DFT results

Zr3Pd4As4 (space group I-42m, tetragonal) was studied in r2SCAN, where its formation energy equals -0.83 eV per atom.
Within PBEsol+DMFT, Y3Ru2In (space group P4/mmm, tetragonal) ((110)-plane biaxial strain: +2%, cell clamped out of plane) is found to have a calculated band gap of 0.00 eV.
CaPbF6 (space group Fm-3m, cubic) was studied in r2SCAN, where its calculated smallest direct gap equals 4.521 eV.
Within r2SCAN, CsCl-type CoSi (space group Pm-3m, cubic) (biaxially strained by -1.5% in the (001) plane) (remark: without LO-TO splitting) is found to have a highest zone-center phonon frequency of 304 cm⁻¹. Measurements on unstrained CoSi (B20 cubic, P213) find a highest zone-centre phonon of 423.4 cm⁻¹ (single crystal, 40 K, inelastic neutron scattering).
BaMgPH (space group P63mc, hexagonal) (biaxially strained by -3% in the (0001) plane) was studied in PBEsol+D3(BJ)+SOC, where its energy relative to the unstrained cell equals 14.04 meV/atom and its mean in-plane stress, positive in tension equals -3.612 GPa.
Ti2MoZr6N3 (space group C2/m, monoclinic) (-1% uniaxial strain parallel to [010]) was studied in PBEsol, where its volume equals 16.3 Å³ per atom.
chalcopyrite CuAlS2 (space group I-42d, tetragonal) was studied in Hartree-Fock, where its volume equals 21.2 Å³ per atom. In experiments on it, the volume is 18.38 Å³/atom (diffraction).
Within PBEsol, Ba2Ca2Ag4AsP3 (space group Cm) is found to have a formation energy of -0.79 eV per atom.